First-principles data

[MACE-MPA-0 (machine-learned potential)] MoLaKO4 (P4/nmm): lowest zone-center optical phonon frequency (negative if imaginary) = 52.53 cm⁻¹
[HSE06 hybrid DFT] Sn3SSe5 (P3m1): theoretical band gap = 1.15 eV [experiment: Sn3SSe5 (alloy, P-3m1): optical gap 1.41 eV (300 K, piezoreflectance)]
[PET-OMat-S (machine-learned potential)] NaAgClBr (R3m), +1.5% biaxial strain in the (0001) plane: mean atomic volume = 24.8 Å³ per atom
[PET-OMAD-S (machine-learned potential)] cubic Laves phase Cr2Nb, +1.2% biaxial strain in the (001) plane: mean atomic volume = 13.6 Å³ per atom [experiment: unstrained Cr2Nb (Fd-3m): volume 14.13 Å³/atom (diffraction)]
[SevenNet-0 (machine-learned potential)] VW2HfN2 (P4mm): bulk modulus B_0 = 297 GPa
[DFT (PBEsol)] Sr3NCl3 (Pm-3m): ΔH_f = -1.84 eV/atom
[DFT (PBE)] MoNb (Cmmm), +3.6% shear strain between [010] and [001]: mean NN distance = 2.781 angstrom, d_min(Nb–first shell) = 2.781 angstrom, distance from niobium to the furthest atom in its first coordination sphere = 2.811 angstrom
[DFT (PBEsol)] CdSeO3 (Pnma), +1.6% biaxial strain in the (010) plane: mean atomic volume = 13.6 Å³ per atom [experiment: unstrained CdSeO3 (Pnma): volume 13.43 Å³/atom (298 K, diffraction)]